| crystal | space group | system | method | remark | calculated band-gap energy [eV] | experiment |
|---|---|---|---|---|---|---|
| Hg3SeTe2 | I-4m2 | under uniaxial strain of -2.25% in the [100] direction | LDA+SOC | doubtful: so small a gap may close between the k-points | 0.05 | - |
| AlMnSn | I4mm | - | HISS | - | 1.91 | - |
| AlGeNi | F-43m | at 4 gigapascals | HSE | - | 0.00 | - |
| Heusler Fe2MnSi | - | ε_biax = -1.6% in the (110) plane | MVS | - | 0.00 | - |
| Rh3Pt3Au2Zn4 | I4/mmm | -0.8% uniaxial strain along [001] | r²SCAN-L | - | 0.00 | - |
| Au4HfMn | P4/mmm | at 8 gigapascals | HSE | - | 0.00 | - |
| Cs2ThBr5I | I4mm | - | r²SCAN+rVV10 | - | 4.12 | - |
| hafnon (HfO4Si) | - | +2% biaxial (110) strain at constant perpendicular cell length | r²SCAN0 | - | 8.21 | unstrained HfO4Si (amorphous): band gap = 6.0 eV |
| CSi | P-6m2 | - | vdW-DF3-opt1 | - | 1.55 | CSi (4H, P63mc): band gap = 3.26 eV (below 5 K) |
| F5Fr2NbO | I4mm | under uniaxial strain of -1.5% in the [100] direction | DD-r²SCANH | - | 9.21 | - |
| Ti4GaGe | P4/mmm | - | GGA-PBEsol | - | 0.00 | - |
| Hg2Mg2Se3Te | P3m1 | +2% biaxial (0001) strain at constant perpendicular cell length | evGW@r²SCAN | - | 0.74 | - |
| stannite Cu2HgSiTe4 | - | - | WC | doubtful: the gap is so narrow that the bands may be crossed or inverted | 0.07 | - |
| Li7O6Ta | R3 | - | HISS | - | 6.97 | - |
| In2S3 | C2/m | in the unit cell of Sc2S3 | RS-DDH | - | 1.78 | unstrained In2S3 (I41/amd): band gap = 2.1 eV |
| AuNb3 | Pm-3n | ε_biax = -1.5% in the (111) plane | HSE | - | 0.00 | unstrained AuNb3 (Pm-3n): band gap = 0 eV (a metal, no gap) |
| ordered HfS1.5Se0.5 | C2/m | - | HSE06+D3(BJ) | - | 1.23 | - |
| BaFeP2Rh | I-4m2 | under uniaxial strain of +1% in the [001] direction | PBEsol+DMFT | - | 0.00 | - |
| Lu2PdPt | Fm-3m | - | HSE | - | 0.00 | - |
| Hf2Pd3Ag | P4mm | +1% uniaxial strain along [001], other dimensions held | PBEsol+SOC | - | 0.00 | - |
| Zr2SnN | R3m | on the lattice of Ti2SnN | GGA-PBEsol | - | 0.00 | - |
| BiIZn | Cmcm | under uniaxial strain of -0.8% in the [001] direction | HSE06+D3(BJ) | - | 0.62 | - |
| CuMo | P6_3/mmc | - | r²SCAN+SOC | - | 0.00 | - |
| Mg2SiO4 | Fd-3m | -2.4% biaxial strain in the (001) plane | optB88-vdW | - | 5.14 | unstrained Mg2SiO4 (forsterite, Pnma): band gap = 8.4 eV (single crystal) |